Computed values

compound; space group; system; theory; result; measured
forsterite (magnesium orthosilicate); #62; -; HSE06 hybrid DFT; theoretical band gap Eg 6.7 eV; band gap = 7.8 eV (forsterite)
Sc3CrO6; #148; -; vdW-DF-cx; theoretical band gap Eg 1.8 eV; -
colquiriite LiCAF; -; -; r2SCAN+D4; bulk modulus K 76 GPa; -
monoclinic lanthanum dititanate; -; -; vdW-DF3-opt2; cell volume per atom 13 Å3/atom; volume = 12.65 Å³/atom (diffraction)
ZnTe; F-43m; on the r2SCAN+rVV10 structure; RPA; bulk modulus K 54 GPa; bulk modulus = 51 GPa
ReB4 (rhenium tetraboride); #194; -; optB86b-vdW; "elastic constant C33 1003 GPa; elastic constant C44 170 GPa; elastic constant C66 220 GPa"; -
half-Heusler yttrium platinum antimonide; -; -; B3LYP; cell volume per atom 25 Å3/atom; volume = 23.05 Å³/atom (diffraction)
ZnSeO3; Pbca; -; MS2; formation energy from the elements -1.1 eV atom⁻¹; ZnSeO3 (phase not stated): formation enthalpy = -155.9 kcal/mol (298 K)